DFT results

With SevenNet-l3i5+D3(BJ) (machine-learned potential), we obtain for strontium aluminum tantalate (#123) a formation energy of -3.1 eV per atom.
With rVV10, we obtain for HfPtSe2Te2 (#156) a density of states within about 0.2 eV of the Fermi level of 0.178 states/eV per atom.
With PET-OMat-S (machine-learned potential), we obtain for Cs3Cu8Se6 (#12) a volume of 23 Å³ per atom. As measured, it has a volume of 22.98 Å³/atom (diffraction).
Calculations on ordered Hg0.75Zn0.25Se (#156) with WC yield a volume of 28 Å³ per atom.
Calculations on NbSi4Ti3 (#47) (-1.5% biaxial strain parallel to (100)) with GGA-PBE yield a lattice constant a of 3.638 Å, a lattice constant b of 4.339 Å, a lattice constant c of 7.468 Å, a density of 4.914 g/cm³, a mean distance to the nearest neighbour of 2.598 Å and a shortest distance from Si to its first shell of neighbours of 2.579 Å.
Calculations on A15 trichromium silicide with MACE-MPA-0 (machine-learned potential) yield a lowest optical phonon at the zone centre (negative if imaginary) of 181.2 cm⁻¹.
With LDA, we obtain for Si4TaV (#3) (+2% biaxial strain parallel to (100)) a density of states within about 0.4 eV of the Fermi level of 0.402 states/eV per atom and a mean in-plane stress, positive in tension of 9.018 GPa.
With GGA-PBE, we obtain for AsCdGeN (#156) (at 2 GPa) a volume of 20 Å³ per atom.
With GGA-PBE, we obtain for K2PtF6 (P-3m1) (remark: doubtful) a mean electron effective mass of 3.08 electron masses.
Calculations on AlV3 (#223) with WC yield a formation energy of -0.1 eV per atom.
Calculations on BiCl16Nb2Sb (#5) with PBE+D3(BJ) yield a lattice constant a of 12.45 Å, a lattice constant b of 15.04 Å, a lattice constant c of 7.354 Å, a density of 3.136 g/cm³, a mean distance to the nearest neighbour of 2.385 Å and a β of the conventional cell of 123.5 °.
With AM05, we obtain for hexagonal close-packed cadmium (+1% biaxial strain parallel to (0001)) (remark: without LO-TO splitting) a highest zone-center phonon frequency of 127 cm⁻¹.